| Crystal | Space group | System | observed | Functional | Result |
|---|---|---|---|---|---|
| Ba | Im-3m | at 1.5 GPa | - | revTPSS | density of states within about 0.2 eV of the Fermi level 1.272 states/eV per atom; mean Fermi velocity 3.873 10⁵ m/s |
| rutile-type PdF₂ | - | - | - | GGA-PBE | density of states within about 0.2 eV of the Fermi level 0.811 states/eV per atom |
| TaNbB₂ | P4/mmm, no. 123 | cell parameters taken from TaNbC₂ | - | BLYP | density of states within about 0.2 eV of the Fermi level 0.189 states/eV per atom; mean Fermi velocity 5.786 10⁵ m/s |
| hexagonal NbB₂ | - | - | - | GGA-PBE | density of states within about 0.2 eV of the Fermi level 0.358 states/eV per atom; mean Fermi velocity 7.871 10⁵ m/s; Drude plasma energy (mean over directions) 8.264 eV; Drude plasma energy (in the basal plane) 8.173 eV; Drude plasma energy (along c) 8.444 eV; resistivity times mean free path, ρλ (mean over directions) 6.142 10⁻¹⁶ Ω m² |
| WC-type NbN | - | at 4.5 GPa | NbN (Fm-3m): plasma energy = 7.17 eV (film, 295 K, Drude-Lorentz fit to published optical spectra), plasma energy = 10.6 eV (film, ellipsometry) | AM05 | density of states within about 0.2 eV of the Fermi level 0.119 states/eV per atom; Drude plasma energy (mean over directions) 1.725 eV; Drude plasma energy (in the basal plane) 1.843 eV; resistivity times mean free path, ρλ (mean over directions) 54.22 10⁻¹⁶ Ω m²; resistivity times mean free path, ρλ (in the basal plane) 48.51 10⁻¹⁶ Ω m²; resistivity times mean free path, ρλ (along c) 70.92 10⁻¹⁶ Ω m² |
| Al | Fm-3m | - | C11 = 108 GPa (fcc, single crystal, 298 K), C12 = 61 GPa (face-centred cubic, literature experiment), C44 = 28 GPa (fcc, single crystal, 298 K), plasma energy = 14.76 eV (Drude fit to measurements, epsilon infinity taken as 1) | GGA-PBEsol | density of states within about 0.2 eV of the Fermi level 0.407 states/eV per atom; mean Fermi velocity 14.27 10⁵ m/s; elastic constant C11 118.1 GPa; elastic constant C12 65.38 GPa; elastic constant C44 34.60 GPa; Drude plasma energy (mean over directions) 12.36 eV |
| RuIrAlCu | P3m1, no. 156 | - | - | GGA-PBE | density of states within about 0.2 eV of the Fermi level 0.650 states/eV per atom; mean Fermi velocity 3.759 10⁵ m/s |
| TiTaW₂ | Cmm2, no. 35 | - | - | rev-vdW-DF2 | density of states within about 0.2 eV of the Fermi level 1.133 states/eV per atom; mean Fermi velocity 3.640 10⁵ m/s |
| PdTi | P4/mmm, no. 123 | cell parameters taken from PdCd | - | LDA | density of states within about 0.2 eV of the Fermi level 1.540 states/eV per atom; mean Fermi velocity 3.237 10⁵ m/s |
| TaAg₃ | Pm3̄m, no. 221 | - | - | GGA-PBEsol | density of states within about 0.2 eV of the Fermi level 1.784 states/eV per atom; mean Fermi velocity 2.214 10⁵ m/s; Drude plasma energy (mean over directions) 4.448 eV; resistivity times mean free path, ρλ (mean over directions) 7.346 10⁻¹⁶ Ω m² |
| rock-salt SiC | Fm3̄m, no. 225 | - | - | r²SCAN | density of states within about 0.2 eV of the Fermi level 0.098 states/eV per atom; energy relative to the wurtzite structure 830.1 meV/atom |
| In₂AlN₂Sb | I4̄m2, no. 119 | - | - | GGA-PBEsol | density of states within about 0.2 eV of the Fermi level 0.315 states/eV per atom |
| Sc₂C | R3̄m, no. 166 | - | - | LDA (VWN) | density of states within about 0.2 eV of the Fermi level 0.860 states/eV per atom; mean Fermi velocity 1.845 10⁵ m/s |
| TaNbRu2 | P4/mmm | - | - | r²SCAN | density of states within about 0.2 eV of the Fermi level 0.782 states/eV per atom; mean Fermi velocity 4.345 10⁵ m/s; Drude plasma energy (mean over directions) 5.772 eV; Drude plasma energy (in the basal plane) 5.876 eV; Drude plasma energy (along c) 5.560 eV; resistivity times mean free path, ρλ (mean over directions) 7.987 10⁻¹⁶ Ω m² |
| NiAs-type ZrTe | P63/mmc | - | - | vdW-DF-cx | density of states within about 0.2 eV of the Fermi level 0.387 states/eV per atom |
| B11 TiAg | P4/nmm, no. 129 | - | - | revPBE | density of states within about 0.2 eV of the Fermi level 0.477 states/eV per atom |